First-principles data

compound  space group  case  functional  remark  result  measured
PtPdGeSi(010) surface  P2_1/m  slab thickness = 7.2 Å  DFT-PBEsol  doubtful: it includes the strain energy of another functional's geometry  surface energy 1.6 J/m²  -
MgCd4SSe4  Imm2  (100) surface, 4.3 Å film  PBE+D3  -  ionization potential 5.7 eV  -
ScLaBiFeO6  R3  -  DFT-PBEsol  not the ground state; doubtful  hole mass (harmonic mean over directions) 3.285 m_e; energy of mixing from ScBi2FeO6 and ScLa2FeO6 in the R3 structure 4.599 meV/atom  -
perovskite CsCdF3  -  substitutional O on the F site (OF), with 8.33% oxygen  DFT-PBEsol  -  theoretical widest gap near the Fermi level 2.619 eV; theoretical gap between filled and empty levels 0.000 eV  -
pseudobrookite-type MgTi2O5  -  -  DFT-PBEsol  doubtful: it includes the strain energy of another functional's geometry  formation energy -3.1 eV per atom  formation enthalpy -2509 kJ/mol (298 K, NIST-JANAF thermochemical tables)
InGa3Al2Sb6  P3m1  -  PET-OMat-S (machine-learned potential)  -  shear modulus (Hill average) 24.44 GPa; Young's modulus (Hill average) 61.50 GPa; elastic constant C11 76.21 GPa; elastic constant C12 28.69 GPa; elastic constant C13 20.05 GPa; elastic constant C33 91.40 GPa  -
ScZnInO4  R3m  -  DFT-PBEsol  -  volume 13 Å³ per atom  -
Li2TaNbN4(010) surface  C2/m  slab thickness = 7.6 Å  WC  doubtful: it includes the strain energy of another functional's geometry  surface energy 2.4 J/m²  -